Computed values

- BiS2 [C2/m]: PET-MAD-S 1.6 (machine-learned potential) formation energy -0.37 eV per atom
- Li2MgTl intermetallic [Fm-3m, cubic], (110) surface plane, 4.7 Å thick film: PBE DOS within ~0.2 eV of EF 0.486 states/eV per atom
- monoclinic KO3Cl, (010) surface plane, 5.6 Å thick film: PBEsol surface energy σ 0.17 J m-2
- beta-NaFeO2-type ZnGeN2, (100) surface plane, 8.2 Å thick film: HSE06@PBE ionization potential 6.43 eV
- β-Sn3N4: r2SCAN+D3(BJ)+SOC (remark: doubtful: it includes the strain energy of another functional's geometry) formation energy 0.17 eV per atom
- NaLi3Sb2Nb2O12 [R3, rhombohedral]: PBE (remark: doubtful: the cell and its end members may not have kept one structure) ΔE_mix vs. R3 Li2SbNbO6 and R3 Na2SbNbO6 17.52 meV atom⁻¹
- InFe3O6 (indium iron oxide) [R3, rhombohedral], substitutional Co on the Fe site (site 3 of 3), 1 out of 12: PBEsol (remark: doubtful) substitution energy 0.69 eV
- BaZrO3 (barium zirconium oxide) [P4/mmm, tetragonal], neutral Ba-site vacancy, 30-atom supercell at +1.5% equibiaxial strain parallel to (001), pure elements as reservoirs: AM05 (remark: doubtful: it includes the strain energy of another functional's geometry) formation energy E_f 8.50 eV
- Ba2Pt3O8 (barium platinum oxide) [R-3m, rhombohedral]: SevenNet-0 (machine-learned potential) formation energy -1.25 eV per atom
- CdHgS2 [R3m], (11-20) surface, 8.4 Å film: SevenNet-0 (machine-learned potential) surface energy σ 0.23 J m-2
- beta-Si3N4, (0001) surface plane, 7.3 Å thick film: LDA (remark: doubtful: it includes the strain energy of another functional's geometry) surface energy σ 3.11 J m-2; vs lab value: Si3N4 (phase not stated): mean surface energy = 1.8 J/m² (clean powder)
- O3-KCrS2: r²SCAN length of lattice vector a 3.648 angstrom, lattice parameter c 21.25 angstrom, crystal density 3.157 g/cm³, average distance from each atom to its closest neighbor 2.617 angstrom, closest atom–atom distance 2.455 angstrom; vs lab value: a = 3.62, c = 21.2 Å (F5_1 type)
- Pd2GeSi [Pmn21], (100) surface, 5.2 Å film: PBE work function 4.38 eV
- GaAl2PAs2 [Imm2], (100) surface, 8.0 Å film: LDA electron affinity 4.26 eV
- InS (indium sulfide) [P-6m2, hexagonal]: PET-MAD-S 1.6+D3(BJ) (machine-learned potential) volume per atom 26.2 Å³ per atom; vs lab value: InS (Pnnm): volume = 23.29 Å³/atom (diffraction)
- CrAu4 intermetallic [I4/m, tetragonal], (110) surface plane, 13.9 Å thick film: RPBE magnetization M 0.83 Bohr magnetons per atom